Experimentally, Rb2HgSnTe4 (I-42m) has a volume of 35.31 Å³/atom (100 K, diffraction).
Q: What does PET-OMAD-S (machine-learned potential) give for rubidium mercury tin telluride (Rb2HgSnTe4) [I-42m, No. 121]?
A: The volume is 35.0 Å³/atom.

Task: estimate the MACE-MPA-0 (machine-learned potential) result for strontium pyrotantalate (Sr2Ta2O7) [C2/m, No. 12].
Answer: elastic Debye temperature 256.4 K

Task: estimate the GGA-PBEsol result for Ca3SSe2 [P-3m1, No. 164].
Answer: elastic constant C13 35.58 GPa, elastic constant C33 93.66 GPa, elastic constant C44 44.56 GPa, Poisson's ratio (Hill average) 0.226, longitudinal speed of sound in a polycrystal 5.434 km/s and transverse speed of sound in a polycrystal 3.232 km/s

Task: estimate the optPBE-vdW result for LaAgN [P4/nmm].
Answer: formation energy -0.94 eV/atom

Task: estimate the HSE result for YSc2AlN4 [R-3m] (at 3 GPa).
Answer: lowest optical phonon at the zone centre (negative if imaginary) 142.0 cm⁻¹

Q: What does PET-OMAD-S (machine-learned potential) give for Pd2AuZn3 intermetallic [P4/mmm, No. 123]?
A: The shear modulus (Hill average) is 41.47 GPa, the Young's modulus (Hill average) is 113.6 GPa, the elastic constant C11 is 190.5 GPa, the elastic constant C12 is 116.5 GPa, the elastic constant C13 is 134.6 GPa and the elastic constant C33 is 159.5 GPa.

Task: estimate the MACE-MPA-0 (machine-learned potential) result for iron aluminum germanide (Fe2AlGe) [P4/mmm, No. 123].
Answer: volume 11.6 Å³/atom

Q: What does optB86b-vdW give for LaCu2Sn3 [P6/mmm] (on the lattice of LaCu2Ga3)?
A: The density of states within about 0.2 eV of the Fermi level is 0.283 states/eV per atom.

Q: What does r²SCAN give for Cd4SeTe3 [Amm2]?
A: The lowest optical phonon at the zone centre (negative if imaginary) is 28.63 cm⁻¹, the mean lattice thermal conductivity at 300 K is 4.474 W/(m K) and the mean lattice thermal conductivity at 300 K with a single isotope of each element is 4.532 W/(m K).

Q: What does r²SCAN give for MgTi2Zr intermetallic [P4mm, No. 99]?
A: The computed band gap is 0.00 eV.

Q: What does rVV10 give for zirconium tin sulfide (Zr2SnS6) [C2/m, No. 12]?
A: The mean electron effective mass is 0.61 m_e.

Task: estimate the rVV10 result for Si3H12GaN [R3m, No. 160].
Answer: computed smallest direct gap 4.249 eV

Q: What does PET-OMat-S (machine-learned potential) give for ScAu4 intermetallic [I4/m, No. 87] (uniaxial [110] strain of +1.6%) (remark: without LO-TO splitting)?
A: The highest zone-center phonon frequency is 208 cm-1.

Q: What does r²SCAN+D4+SOC give for Ba4AsP11 [P1]?
A: The volume is 25.3 Å³/atom.

Q: What does r²SCAN give for MoIr2Al intermetallic [P4/mmm, No. 123]?
A: The volume is 14.1 Å³/atom.

Task: estimate the PET-OMAD-S+D3(BJ) (machine-learned potential) result for cesium lithium aluminum chloride (Cs2LiAlCl6) [Fm-3m, No. 225] (+2.25% equibiaxial strain in (111), other strain components zero).
Answer: energy relative to the unstrained cell 5.050 meV/atom and mean in-plane stress, positive in tension 1.424 GPa

Task: estimate the r²SCAN result for Sr2CuAg intermetallic [P4/mmm, No. 123].
Answer: formation energy -0.07 eV/atom

Q: What does r²SCAN+D3(BJ) give for SrCu2Te2 [I4/mmm] (+2.4% uniaxial strain along [100])?
A: The computed smallest direct gap is 0.757 eV.

Task: estimate the r²SCAN result for Pb2GeS2Se [I4/mmm, No. 139].
Answer: mean electron effective mass 0.20 m_e

Task: estimate the PET-OMat-S (machine-learned potential) result for PtNiCu2 [I-4m2].
Answer: lowest optical phonon at the zone centre (negative if imaginary) 138.9 cm⁻¹

Q: What does rev-vdW-DF2 give for Ta4Mo intermetallic [R-3m, No. 166] (uniaxial ε_[11-20] = +2.25%, ε_⊥ = 0)?
A: The density of states within about 0.2 eV of the Fermi level is 1.114 states/eV per atom.

Q: What does r²SCAN give for PdAl intermetallic [R-3m, No. 166]?
A: The bulk modulus is 172 GPa.

Task: estimate the EAM (force field) result for TiAgAl6 intermetallic [P4/mmm, No. 123].
Answer: lowest optical phonon at the zone centre (negative if imaginary) 88.41 cm⁻¹

Q: What does GGA-PBEsol give for ordered Zr2.5Ti0.5Sn [I4/mmm, No. 139]?
A: The longitudinal speed of sound in a polycrystal is 4.535 km/s, the transverse speed of sound in a polycrystal is 2.067 km/s and the elastic Debye temperature is 252.1 K.